compound; symmetry; case; theory; remark; result; experiment
V2MoN3; R32; -; DFT (r2SCAN); without LO-TO splitting; highest zone-center phonon 647 cm⁻¹; -
ZrPtNiZn; I-4m2; -; DFT (PBEsol); -; lowest optical phonon at the zone centre (negative if imaginary) 97.77 cm⁻¹; -
Pb2SnBr6 (lead tin bromide); #166; -; mTASK; -; hole mass (harmonic mean over directions) 2.481 m_e; -
Ta2NbMoP4 (tantalum niobium molybdenum phosphide); #25; -; hybrid DFT (HSE06); -; calculated band gap 0.00 eV; -
Fe3PdC (iron palladium carbide); #221; -; N12; -; lowest optical phonon at the zone centre (negative if imaginary) 126.2 cm⁻¹; -
CaCo3SnGe (calcium cobalt tin germanide); #187; -; hybrid DFT (HSE06); -; formation energy 0.14 eV per atom; -
IrCdRbBr4Cl2; #5; +3.6% (100) biaxial strain, out-of-plane dimension fixed; MACE-MPA-0+D3(BJ) (machine-learned potential); -; "energy relative to the unstrained cell 7.731 meV/atom; mean in-plane stress, positive in tension 0.972 GPa"; -
PbNa2GeSe4; #8; (010) biaxial strain, ε = +1.5%; DFT (r2SCAN); -; lowest optical phonon at the zone centre (negative if imaginary) 35.10 cm⁻¹; -
Ir-Ag-Cu compound IrAgCu2; #123; -; DFT (r2SCAN); -; formation energy 0.17 eV per atom; -
MoC (molybdenum carbide); #63; in the unit cell of MoB; DFT (r2SCAN); without LO-TO splitting; highest zone-center phonon 640 cm⁻¹; -
Cs2TlInI4 (cesium thallium indium iodide); #10; -; DFT (r2SCAN); -; electron effective mass 0.47 electron masses; -
HfGeO4; #65; -; DFT (r2SCAN); without LO-TO splitting; highest zone-center phonon 826 cm⁻¹; -
PbCdS2 (lead cadmium sulfide); #156; -; HISS; -; calculated band gap 1.80 eV; -
KScS2 (potassium scandium sulfide); #164; -; OFR2; -; calculated band gap 1.93 eV; -
MgSiSe3; #148; -; DFT (PBEsol); without LO-TO splitting; highest zone-center phonon 392 cm⁻¹; -
Ru2Si (ruthenium silicide); #225; -; DFT (PBEsol); -; "density of states within about 0.2 eV of the Fermi level 1.103 states/eV per atom; mean Fermi velocity 4.994 10⁵ m/s"; -
Cd2KBO3BrCl; #146; -; rSCAN; -; calculated band gap 2.93 eV; -
IrGa2; Immm; -; DFT (PBEsol); -; formation energy -0.37 eV per atom; -
Hf-Au compound HfAu2; #191; in the unit cell of HfCu2; DFT (PBEsol); -; calculated band gap 0.00 eV; -
CuBaBSe3; #12; at 6 gigapascals; MS1; -; calculated smallest direct gap 0.788 eV; -
Al3InP3As; #25; (001) biaxial strain, ε = +1.5%; GFN1-xTB (tight binding); -; volume 22.8 Å³ per atom; -
Nb-Mn compound Nb4Mn; #87; -; DFT (PBEsol); -; lowest optical phonon at the zone centre (negative if imaginary) 155.9 cm⁻¹; -
CdAgLiSiSe3Te; #1; -; hybrid DFT (HSE06); -; formation energy -0.64 eV per atom; -
RuNb3CN3; #6; -; DFT (r2SCAN); -; formation energy -0.72 eV per atom; -
baddeleyite-type NbNO; -; (010) biaxial strain, ε = +1%; hybrid DFT (HSE06); -; calculated band gap 2.92 eV; NbNO (P21/c): band gap 2.1 eV (film)
Sc-Cu-Al compound ScCu4Al; #216; -; PET-MAD-S 1.6 (machine-learned potential); -; volume 13.6 Å³ per atom; -
WPd2; I4/mmm; -; DFT (PBEsol); -; formation energy 0.04 eV per atom; -
BeCN2; #122; -; evGW0@PBEsol; -; calculated band gap 6.97 eV; -
IrRh2; P-3m1; -; DFT (r2SCAN); -; "resistivity times mean free path, ρλ (in the basal plane) 3.637 10⁻¹⁶ Ω m²; resistivity times mean free path, ρλ (along c) 4.411 10⁻¹⁶ Ω m²"; -
Al5As3O3; #25; -; DFT (PBEsol); -; calculated band gap 0.00 eV; -
MgWO4 (magnesium tungsten oxide); #14; -; DFT-LDA; -; electron effective mass 2.73 electron masses; -
LT-PtTiGe; -; under uniaxial strain of +1% in the [001] direction; hybrid DFT (HSE06); -; "calculated smallest direct gap 2.579 eV; energy relative to the unstrained cell 0.748 meV/atom; uniaxial stress, positive in tension 1.294 GPa"; -